First-principles data

SrCaRh4Sn4 (space group Cmmm), uniaxial strain ∥ [001]: +3% by PET-OMAD-S (machine-learned potential) → average volume per atom 21.8 Å3/atom
Sr2N2Cl (space group C2/c) by DFT-PBEsol → bulk elastic modulus 48 GPa
RbAlS2 (space group C2/c) by DFT-PBEsol → bulk elastic modulus 17 GPa
ZnCdSSe (space group Cm) by evGW@r2SCAN → theoretical direct band gap 2.578 eV; vs lab value: Cd0.5Zn0.5S0.5Se0.5 (wurtzite, P63mc): band gap 2.43 eV (film, 300 K, optical transmission)
Ru4GeSi3 (space group R3), under 2 GPa by DFT-r2SCAN → average volume per atom 13.2 Å3/atom
GaTaO4 (space group I41md) by DFT-r2SCAN → lowest ω_opt(Γ) (< 0 if imaginary) 85.02 1/cm, directionally averaged lattice thermal conductivity κL at 300 K 7.719 W m⁻¹ K⁻¹, phonon thermal conductivity perpendicular to the c-axis at 300 K 7.700 W m⁻¹ K⁻¹, lattice thermal conductivity κL along c at 300 K 7.757 W m⁻¹ K⁻¹, orientation-averaged phonon thermal conductivity at 300 K for isotopically pure material 7.731 W m⁻¹ K⁻¹
SrGaTlS4 (space group P4/nbm) by DFT-r2SCAN → lowest ω_opt(Γ) (< 0 if imaginary) 41.11 1/cm, mean electronic dielectric constant ε∞ 5.798, polarization-averaged long-wavelength refractive index 2.408, birefringence (ne − no) 0.414
TiPtRu2 (space group P4/mmm), at the lattice parameters of TiPtNi2 by DFT-PBEsol → average DOS within approximately ±0.2 eV of the Fermi level 0.896 states/eV per atom, average Fermi velocity 4.624 10⁵ m/s, isotropically averaged Drude plasma energy 7.219 eV, intraband plasma frequency ωp (E ∥ ab) 7.378 eV, unscreened plasma frequency along c 6.890 eV, mean ρ0 × λ over crystal directions 5.315 10⁻¹⁶ Ω m²
CoGe2 (space group Cmce), [001]–[100] shear strain: +3.6% by DFT-r2SCAN → lowest ω_opt(Γ) (< 0 if imaginary) 114.6 1/cm
HfCuAl5 (space group P4/mmm) by DFT-HSE06 → average DOS within approximately ±0.2 eV of the Fermi level 0.401 states/eV per atom
TiAu2Cu (space group P4mm) by DFT-HSE06 → theoretical energy gap 0.00 eV
HfCu4ZnAl2 (space group P4/mmm) by SG4 → average DOS within approximately ±0.2 eV of the Fermi level 0.311 states/eV per atom